Simulation summary

K2ThF6 (P-62m) was studied in r2SCAN+rVV10, where its ρ equals 5.06 g/cm3, its formation energy ΔE$_{cp}$ relative to the most competing phases equals -34 meV per atom and its cohesive energy equals 5.43 eV/atom. As measured, it has a density of 4.91 g/cm³ (hexagonal).

BaV(BO3)2 (R-3) was studied in r2SCAN+U, where its heat of formation equals -2.83 eV/atom.

Within r²SCAN, ZnC$_{2}$O$_{4}$ (P2$_{1}$/c) is found to have a heat of formation of -1.34 eV/atom. In the lab, it shows a formation enthalpy of -984.7 kJ/mol (powder).

TlBiSbTe$_{2}$ (R-3m) was studied in r2SCAN+rVV10, where its calculated energy gap equals 0.34 eV.

Within r2SCAN+rVV10, PaNS (P213) (no spin) is found to have a bulk modulus K of 138 GPa.

Within r2SCAN+rVV10, BaFeNS (Cmcm) is found to have a V/N of 19.4 Å^3/atom.

Within PBE, Zn$_{3}$Mn$_{5}$O$_{8}$ (C2) is found to have a magnetic moment per atom of 0.31 μ_B/atom.

AlRh(BO3)2 (R-3) was studied in HSE06, where its calculated E$_{g}$ (direct) equals 4.28 eV.